DFT results

- Al4In2AsP3Sb2 (space group C2): PET-MAD-S 1.6 (machine-learned potential) V/N 25 A^3/atom
- zinc-blende magnesium selenide (space group F-43m), (111) biaxial strain, ε = -2.4%: PBEsol+D3(BJ) V/N 25 A^3/atom
- AlGaNAs (space group R3m): HSE06 hybrid DFT V/N 16 A^3/atom
- AlGa5N6 (space group P3m1): r2SCAN meta-GGA V/N 11 A^3/atom
- HgAg2SiSTe3 (space group Cm): B3LYP V/N 32 A^3/atom
- BiBaCs (space group P4/nmm): PBE0+SOC V/N 56 A^3/atom
- RuTa (space group Pnma): r2SCAN meta-GGA V/N 16 A^3/atom; vs measured: RuTa (P4/mmm): volume 15.96 Å³/atom (diffraction)
- CdInSb (space group P63mc): OFR2 V/N 27 A^3/atom
- CaRh2Zn2B (space group P4/mmm): AM05 V/N 15 A^3/atom
- beta-lithium aluminide (space group Fd-3m), (110) biaxial strain, ε = +0.75%: r²SCAN+D3(BJ)-ATM V/N 16 A^3/atom
- ordered Cd0.5Zn0.5Au (space group P4/mmm): AM05 V/N 17 A^3/atom
- TiZrLa2Ge2 (space group Immm): DFT (PBEsol) V/N 23 A^3/atom
- Mg5SSeTe3 (space group R3m), +1.6% strain applied along the [0001] axis: r2SCAN meta-GGA V/N 30 A^3/atom
- cubic inverse perovskite Ca3GeO: BLYP V/N 22 A^3/atom; vs measured: volume 21.14 Å³/atom (diffraction)
- TiCu2Al (space group Fm-3m), -1% biaxial strain in the (110) plane: PET-OMAD-S (machine-learned potential) V/N 13 A^3/atom; vs measured: unstrained TiCu2Al (Fm-3m): volume 13.66 Å³/atom (diffraction)
- MoW2Nb2Ta (space group Cmmm): DFT (PBEsol) V/N 16 A^3/atom
- Nb3Ti3C4N2 (space group P4mm): r2SCAN meta-GGA V/N 11 A^3/atom
- SnTi2AsTe2 (space group P-4m2): DFT-LDA V/N 20 A^3/atom
- ZrAgRb2OF5 (space group I4mm): r²SCAN+D3(BJ)-ATM V/N 18 A^3/atom
- SrGa2B2O7 (space group R32): MACE-MPA-0 (machine-learned potential) V/N 15 A^3/atom; vs measured: SrGa2B2O7 (Cmcm): volume 11.67 Å³/atom (diffraction)
- ZrSnGe2O7 (space group C2): DFT (PBEsol) V/N 14 A^3/atom
- Zn4HgSeTe4 (space group Cm), (001) biaxial strain, ε = +0.75%: PET-OMAD-S (machine-learned potential) V/N 28 A^3/atom
- ordered In1.5Al0.5Te3 (space group Cm): r²SCAN+D4 V/N 33 A^3/atom
- HgCd5Se4Te2 (space group P3m1): r²SCAN+rVV10 V/N 31 A^3/atom